DFT results

Ba2IrCu [R3m], 0.5 GPa by r2SCAN+D3(BJ) (remark: doubtful) → mean Fermi velocity 2.864 10⁵ m/s
AgNCO [P21/m], -4.5% [100] uniaxial strain, lateral dimensions fixed by rVV10 → energy relative to the unstrained cell 3.625 meV/atom, uniaxial stress, positive in tension -1.896 GPa
TaNi2B4 [Immm] by PET-OMat-S (machine-learned potential) (remark: without LO-TO splitting) → top optical phonon 854 cm⁻¹
Y2CuAgSn [Amm2], 2 GPa by r2SCAN+SOC → density of states within about 0.2 eV of the Fermi level 0.671 states/eV per atom
KRb3I4Br2Cl2 [P1] by MGGAC (remark: doubtful) → hole mass (harmonic mean over directions) 2.420 m_e
Li5Ga4 [P-3m1] by MACE-MPA-0 (machine-learned potential) → volume 15.2 Å³ per atom
Cu3VS4 [P-43m] by DFT (r2SCAN) → volume 17.7 Å³ per atom [experiment: volume 19.59 Å³/atom (diffraction)]
MnFeIr2 [I-4m2] by hybrid DFT (HSE06) → energy of formation -0.13 eV per atom